Calculated properties

formula & symmetry & case & theory & calculated band gap [eV] & experimental value \\
\hline
orthorhombic gallium aluminum phosphide Ga3AlP4 & Amm2, orthorhombic & -1% (001) biaxial strain & r2SCAN+D3(BJ) & 1.8 & - \\
Sb2S3 & C2/m & - & r2SCANh & 1.8 & Sb2S3 (stibnite, Pnma): band gap 1.72 eV \\
trigonal indium gallium nitride InGaN2 & P3m1, trigonal & - & HSE06@PBE & 1.2 & In0.5Ga0.5N (alloy, wurtzite, P63mc): band gap 1.75 eV (film, 295 K, optical absorption) \\
MoSSe & P-6m2 & - & optB88-vdW & 0.6 & MoSSe (P3m1): optical gap 1.68 eV (film, 1 layer, photoluminescence) \\
rhombohedral In2TeSe & R3m, rhombohedral & pressurized to 8 GPa & r2SCAN+rVV10 & 0.6 & - \\
monoclinic InAlB2N4 & Pm, monoclinic & +2% (010) biaxial strain & HSE06@PBE & 1.7 & - \\
rhombohedral Ni3B (trinickel boride) & R-3c, rhombohedral & with the lattice vectors of Ni3C & TPSS & 0.0 & unstrained Ni3B (Pnma): band gap 0 eV (a metal, no gap) \\
titanium tin sulfide TiSnS4 & - & 2D sheet & r2SCAN meta-GGA & 0.2 & - \\
trigonal cadmium magnesium zinc oxide Cd3MgZn2O6 & P31m, trigonal & - & r2SCAN+rVV10 & 0.7 & - \\
Sr2Pt5Cd5 & Amm2 & - & DFT (PBEsol) & 0.0 & - \\
Zn2GeSiN4 & P21 & - & rSCAN & 3.0 & - \\
trigonal Ni-Co-Sn compound NiCo2Sn2 & P3m1, trigonal & - & DFT-LDA & 0.0 & - \\